Calculations on iron orthogermanate [Fd3̄m, No. 227] with r2SCANh (remark: in its own antiferromagnetic order) yield a net moment of 0.00 μB/atom.
With diffusion Monte Carlo, we obtain for alpha-NbO2 [I41/a] (on the r2SCAN structure) a cohesive energy of 6.85 eV per atom. In experiments on it, the cohesive energy is 6.9272 eV per atom (tetragonal, 0 K).
With PBEsol, we obtain for AlB2-type hafnium diboride a bulk modulus of 262 GPa. As measured, it has a bulk modulus of 282 GPa (powder, radial X-ray diffraction under pressure).
With rVV10, we obtain for cesium triborate [P2₁2₁2₁, No. 19] a volume of 13.5 Å³/atom. When it is measured, the volume is 13.35 Å³/atom (diffraction).
With vdW-DF2, we obtain for LiI [Fm-3m] an energy of formation of -1.30 eV/atom. As measured, LiI (Fm-3m) has a formation enthalpy of -64.6 kcal/mol (NaCl type, 298 K).
With SCAN, we obtain for B2 ruthenium aluminide a volume of 13.1 Å³/atom. Experimentally, it has a volume of 13.39 Å³/atom (diffraction).
Calculations on Ag₂Lu [I4/mmm, No. 139] with HSE06+D3 yield a lattice constant a of 3.576 Å and a lattice constant c of 9.063 Å. When it is measured, a = 3.628, c = 9.113 Å (MoSi2 type).
Calculations on rocksalt potassium bromide with BLYP yield an elastic constant C33 of 26.1 GPa, an elastic constant C44 of 5.5 GPa and an elastic constant C66 of 5.5 GPa. Experiment gives KBr (Fm-3m) a C44 of 5.1 GPa (rock-salt, single crystal, 293 K).
With revPBE+D3, we obtain for chalcopyrite silver aluminium sulfide an energy of formation of -0.73 eV/atom.
With BEEF-vdW, we obtain for δ3-molybdenum mononitride a calculated band gap of 0.00 eV. Experimentally, it has a band gap of 0 eV (hexagonal, ordered, a metal, no gap).
With BEEF-vdW, we obtain for HoRh [Pm-3m] (remark: 4f moments left out) a spin moment of Rh of 0.00 μB.
With r2SCAN+rVV10, corrected for spin-orbit coupling, we obtain for cubic cesium tin(IV) bromide an energy of formation of -1.46 eV/atom.
Calculations on ZnBa₂Si₂O₇ [C2/c, No. 15] with B3LYP yield a calculated least direct gap of 6.24 eV.
Calculations on wurtzite BeO [P63mc] (on the r2SCAN structure) with B3LYP yield a calculated least direct gap of 10.17 eV. Experiment gives BeO (P63mc) a band gap of 10.63 eV (wurtzite, 77 K, direct).
Calculations on 2H-molybdenum diselenide with HSE06+D3 yield a lattice constant a of 3.231 Å and a lattice constant c of 12.493 Å. Measurements on MoSe2 (P63/mmc) find a = 3.29 Å.
Calculations on Tl₂TeBr₆ [P4/mnc, No. 128] with r2SCAN yield a lattice constant a of 7.407 Å and a lattice constant c of 11.128 Å. As measured, it has a = 7.468, c = 10.682 Å (diffraction).